PET-OMat-S (machine-learned potential) gives Hf3PdNiCuAl3 (P-6, No. 174) a volume of 16.5 Å³/atom.
PBEsol predicts that a (0 1 0) slab of FrPbSb (C2/m, No. 12) (9.2 Å film) has a theoretical band gap of 0.00 eV.
r2SCAN+rVV10 predicts that a S atom occupying an I lattice site (site 1 of 2) in CuFeBr2I2 (P1, No. 1) (1 in 8) has a net spin moment of the cell of 1 μB and a largest spin moment on one atom of 3.745 μB.
r2SCAN+SOC gives an Au atom occupying an Ag lattice site in SrAgZn2In (C2, No. 5) (1 in 5) a density of states within about 0.4 eV of the Fermi level of 0.469 states/eV per atom.
r²SCAN gives the (100) surface of TiVO4 (Pmma) (7.6 Å film) a mean distance to the nearest neighbour of 1.814 Å, a distance between the film's outermost nuclei of 6.326 Å and a shortest distance between two atoms of 1.648 Å.
r2SCAN+SOC gives a neutral Pd-on-Zn antisite defect (4-fold site) in Ba2PdZn3Ga4 (P-4m2, No. 115) (30-atom cell, from the pure elements) (remark: doubtful: it includes the strain energy of another functional's geometry) a defect formation energy of -0.87 eV.
HSE06 gives a neutral F interstitial in ScInCrF6 (C2) (27-atom cell) a largest shift of a host atom of 2.194 Å.
PBEsol predicts that Sn substituting for Al in delafossite AgAlO2 (R-3m) (1 in 7) has a theoretical widest gap near the Fermi level of 1.035 eV and a theoretical gap between filled and empty levels of 0.000 eV. Measurements on undoped AgAlO2 (3-layer polytype, R-3m) find a band gap of 3.2 eV (powder, diffuse reflectance).
HSE12 predicts that the (100) surface of ScSeS (P-1) (7.4 Å film) has a theoretical band gap of 1.74 eV.
HSE06 predicts that a (0 0 1) slab of Nb2MoGe6 (C222, No. 21) (6.7 Å film) has a work function of 4.15 eV.
PBEsol predicts that a P atom occupying a S lattice site (next to 4 Hg) in ordered Hg0.75Zn0.25S0.5Se0.5 (Pmm2, No. 25) (1 in 8) has a theoretical gap between filled and empty levels of 0.000 eV.
BEEF-vdW gives UAgCu4 (F-43m) (remark: not the ground state) a density of states within about 0.4 eV of the Fermi level of 1.574 states/eV per atom, a spin polarisation near the Fermi level of 71.64 % and a largest spin moment on one atom of 2.007 μB.
r2SCAN+SOC predicts that Ge substituting for Ga (4-fold site) in Sr2Pt4Ga3Si (C222) (1 in 9) has a density of states within about 0.4 eV of the Fermi level of 0.410 states/eV per atom.
SCAN predicts that a neutral O interstitial in LiPdH (P4/mmm, No. 123) (48-atom cell, from the pure elements) (remark: doubtful: it includes the strain energy of another functional's geometry) has a defect formation energy of -2.72 eV.
r²SCAN gives Na2CN2 (C2/m, No. 12) a theoretical band gap of 3.75 eV.
PBEsol gives the (100) surface of Rb5Au3O2 (Pbam) (7.3 Å film) a surface energy of 0.26 J/m2.